First-principles data

PET-OMat-S (machine-learned potential) gives LiAgSnSb$_{2}$ (space group P$\bar{4}$m2) a lowest optical phonon at the zone centre (negative if imaginary) of 31.12 cm⁻¹.
PET-OMat-S (machine-learned potential) gives PtCoNiSi6 (space group Imm2) a formation energy of -0.43 eV/atom.
PET-MAD-S 1.6 (machine-learned potential) gives SrHgBr$_{3}$ (space group R3c) an elastic constant C44 of 10.42 GPa.
DFT (LDA) predicts that Fe$_{3}$CoNi$_{8}$ (space group Pmmm) (biaxially strained by -2.25% in the (100) plane) has a net magnetic moment of 1.20 μB/atom.
SevenNet-0 (machine-learned potential) predicts that PbSi$_{2}$N$_{4}$ (space group I$\bar{4}$2d) has a lowest optical phonon at the zone centre (negative if imaginary) of 93.82 cm⁻¹.
DFT-PBE predicts that Ni$_{3}$Cd$_{3}$Te$_{4}$ (space group Pm) (biaxially strained by -2.4% in the (010) plane) has a calculated band gap of 0.00 eV.
DFT (LDA) gives W$_{2}$GeSi$_{3}$ (space group I4$_{1}$md) (-1% [001] uniaxial strain) a volume of 13.5 Å³/atom.
Measurements on unstrained ZnO (P63mc) find a density of 5.66 g/cm³ (300 K). Measurements on unstrained ZnO (zincite, P63mc) find a = 3.25, c = 5.19 Å. DFT-PBE predicts that ZnO (+1.6% [1$\bar{1}$00] uniaxial strain) has a lattice constant a of 3.313 Å, a lattice constant c of 5.271 Å, a density of 5.456 g/cm³, a mean distance to the nearest neighbour of 2.002 Å, a shortest distance from Zn to its first shell of neighbours of 2.002 Å and a longest distance from Zn to its first shell of neighbours of 2.009 Å.
PBE+D2 gives Al$_{4}$N$_{3}$As (space group Amm2) (remark: doubtful: it includes the strain energy of another functional's geometry) a formation energy of -0.89 eV/atom.
DFT-PBE predicts that In$_{3}$AlGa$_{2}$P$_{3}$As$_{3}$ (space group P31m) (P31m-ordered, unlike-pair fraction 33%) has a density of 4.582 g/cm³, a mean distance to the nearest neighbour of 2.506 Å, a lattice constant a of 7.127 Å and a lattice constant c of 13.65 Å.
DFT (LDA) gives Y2ScGaAlN5 (space group Cm) (+1.5% uniaxial strain along [100], other dimensions held) a calculated band gap of 0.87 eV.
In experiments on Mo3Si (Pm-3n), the Debye temperature is 560 K (polycrystal, calorimetric, low-temperature specific heat). DFT-r2SCAN gives Cr3Si-type Mo$_{3}$Si a longitudinal speed of sound in a polycrystal of 7.092 km/s, a transverse speed of sound in a polycrystal of 3.957 km/s and an elastic Debye temperature of 537.0 K.